Computed values

Ga6TeSe2S3 [Cm] was studied in PBE+D3(BJ), where its theoretical density equals 4.622 g/cm³, its mean NN distance equals 2.431 Å, its lattice parameter a equals 6.473 Å, its b equals 11.21 Å, its c lattice constant equals 8.207 Å and its conventional unit cell angle β equals 105.1 °. Within PBEsol, half-Heusler LuNiBi (-0.5% biaxial strain in the (001) plane) is found to have a theoretical density of 11.82 g/cm³, a mean NN distance of 2.723 Å, a minimum first-shell coordination distance d_min of Lu of 2.723 Å, a longest center-to-vertex distance in the Lu coordination polyhedron of 2.723 Å and an ε_⊥ (normal to the (001) plane) of 0.266 %. ordered W0.25Mo0.75S2 [P-6m2] was studied in rev-vdW-DF2, where its theoretical density equals 5.636 g/cm³, its mean NN distance equals 2.411 Å, its lattice parameter a equals 3.168 Å, its c lattice constant equals 24.69 Å and its S-site bond length averaged over the 3 nearest neighbours equals 2.411 Å. Within PBEsol, CoCu [P-6m2] is found to have a theoretical density of 9.322 g/cm³, a mean NN distance of 2.458 Å, a lattice parameter a of 2.458 Å, a c lattice constant of 4.171 Å and a Co-site bond length averaged over the 12 nearest neighbours of 2.490 Å. YScN2 [P-1] was studied in PBE, where its theoretical density equals 5.096 g/cm³, its mean NN distance equals 2.307 Å, its lattice parameter a equals 5.781 Å, its b equals 6.678 Å and its c lattice constant equals 6.687 Å. TiN (-2% uniaxial strain along [001]) was studied in PBEsol, where its theoretical density equals 5.599 g/cm³, its mean NN distance equals 2.061 Å, its minimum first-shell coordination distance d_min of Ti equals 2.061 Å, its longest center-to-vertex distance in the Ti coordination polyhedron equals 2.110 Å and its average transverse strain equals 0.325 %. Experimentally, unstrained TiN (face-centred cubic, Fm-3m) has a density of 5.43 g/cm³. Within PBEsol, Zr2Au2In [P4/mbm] is found to have a theoretical density of 11.41 g/cm³, a mean NN distance of 2.787 Å, a lattice parameter a of 7.503 Å, a c lattice constant of 3.573 Å and an Au-site bond length averaged over the 9 nearest neighbours of 2.860 Å. LiRhAl2 [Fm-3m] was studied in PBEsol, where its theoretical density equals 5.083 g/cm³, its mean NN distance equals 2.590 Å, its lattice parameter a equals 5.982 Å and its Rh-site bond length averaged over the 8 nearest neighbours equals 2.590 Å. Experiment gives LiRhAl2 (Fm-3m) a = 5.977 Å (diffraction).